Simulation summary

* aluminum hydride (AlH3) [Fd-3m], neutral vacant H site, 64-atom cell: GGA-PBE mean outward NN displacement Δr around the defect -0.043 Å, largest displacement of a host atom 0.095 Å
* BeAlB [F-43m], (110) surface, 3.5 Å film: GGA-PBEsol mean NN distance 2.063 Å, film thickness (nucleus to nucleus) 1.862 Å, smallest interatomic separation 2.039 Å
* Au2PdIn [P4/mmm]: GGA-PBEsol volume 17 Å3/atom
* gallium telluride (GaTe), two-dimensional structure: r2SCAN+D3(BJ) electron affinity χ 3.4 eV
* GaBPAs [P3m1], neutral antisite As on the B sublattice, 36-atom cell: GGA-PBEsol N(E) within ~0.4 eV of E_F 0.144 states/eV per atom
* Ni2AlAs [Pmc2_1]: MACE-MPA-0 (machine-learned potential) ΔH_f -0.4 eV atom⁻¹
* Ta3CN2 [Amm2], (010) surface, 13.8 Å film: PET-MAD-S 1.6 (machine-learned potential) surface energy 3.1 J/m2
* fcc nickel, (111) surface, 4.0 Å film: r²SCAN (remark: doubtful: it includes the strain energy of another functional's geometry) surface energy 2.1 J/m2 [experimental value: Ni (Fm-3m): mean surface energy = 2.385 J/m² (high temperature, printed temperature unit doubtful)]
* HfTa2Si6 [C222]: LDA N(E) within ~0.2 eV of E_F 0.212 states/eV per atom
* ordered Zr0.5Ti0.5Si2 [F222], (110) surface, 6.4 Å film: r²SCAN (remark: doubtful: it includes the strain energy of another functional's geometry) surface energy 2.0 J/m2
* ordered Sc0.5Al0.5N [Cm]: r²SCAN cell parameter a 17.54 Å, unit-cell parameter b 3.315 Å, unit-cell parameter c 5.056 Å
* ω-zirconium [P6/mmm], neutral single vacancy (14-fold site), 36-atom cell, from the pure elements: r²SCAN (remark: doubtful: it includes the strain energy of another functional's geometry) ΔE_f 3.3 eV
* B1 magnesium oxide, (001) surface, 6.3 Å film: r²SCAN ionization potential 5.4 eV [experimental value: MgO (Fm-3m): ionisation energy = 6.7 eV (MIES)]
* Zn5S4Se [Imm2], (100) surface, 3.8 Å film: GGA-PBEsol electron affinity χ 3.3 eV
* SnSSe [P3m1], two-dimensional structure, 4 layers: PBE+D3(BJ) (remark: doubtful) ionization potential 6.3 eV
* Mg4HfTiO8 [P2221], neutral O vacancy (site 2 of 4), 28-atom cell: B3LYP theoretical maximum bandgap in the neighbourhood of the Fermi energy 3.142 eV, theoretical HOMO-LUMO gap 2.085 eV
* WSSe [R3m], sheet, 1 layer: LDA (remark: doubtful) electron affinity χ 3.4 eV
* ordered CdSe0.5Te0.5 [P3m1], (11-20) surface, 9.1 Å film: GLLB-SC theoretical E_g (direct) 2.589 eV
* ordered Hf0.5Ti0.5VO4 [P1]: r²SCAN ΔH_f -3.1 eV atom⁻¹
* TiSn3Se8 [P-3m1], neutral Cu interstitial, 36-atom cell: PBE+D3(BJ) theoretical HOMO-LUMO gap 0.000 eV
* NiPtAg6Cu8 [Pm]: GGA-PBEsol crystal density 10.73 g/cm3, mean NN distance 2.571 Å, cell parameter a 4.667 Å, unit-cell parameter b 2.706 Å, unit-cell parameter c 17.34 Å, interaxial angle β in the conventional cell 94.78 deg
* CeSn3 [Pm-3m], (111) surface, 8.2 Å film: GGA-PBE mean NN distance 3.277 Å, film thickness (nucleus to nucleus) 5.618 Å, smallest interatomic separation 3.194 Å
* iridium oxide (IrO2) [P4_2/mnm], (100) surface, 4.5 Å film: optB86b-vdW N(E) within ~0.2 eV of E_F 0.924 states/eV per atom
* orthorhombic PtSi [Pnma], neutral Si vacancy, 32-atom cell, Si-rich: MACE-MPA-0 (machine-learned potential) ΔE_f 0.9 eV
* BaPtSb [P-6m2], Bi substitutional on Sb, 1 in 8: revPBE (remark: doubtful: it includes the strain energy of another functional's geometry) substitution energy 0.6 eV
* iron selenide (FeSe) [P4/nmm], two-dimensional structure, 1 layer: LDA (remark: doubtful) workfunction 4.5 eV [experimental value: FeSe (P4/nmm): work function = 5.05 eV (on the (001) face, by laser photoemission, on a cleaved crystal)]
* ReSTe [R3m]: GGA-PBE (remark: doubtful: it includes the strain energy of another functional's geometry) ΔH_f 0.0 eV atom⁻¹
* ordered CdTe0.75S0.25 [P-43m]: GGA-PBE electron band mass 0.05 m_e
* NbN [I41md], (110) surface, 6.1 Å film: GGA-PBEsol mean NN distance 2.120 Å, film thickness (nucleus to nucleus) 4.953 Å, smallest interatomic separation 2.100 Å
* Ti2CuAl [Cmmm], Zr substitutional on Ti, 6.25% Zr: GGA-PBEsol N(E) within ~0.4 eV of E_F 0.956 states/eV per atom
* La3ScGe3 [P-6m2], (11-20) surface, 4.7 Å film: vdW-DF2 N(E) within ~0.2 eV of E_F 0.728 states/eV per atom
* HfSSe [P-6m2], neutral S interstitial, 24-atom cell, from the pure elements: PBE+D3(BJ) ΔE_f 0.0 eV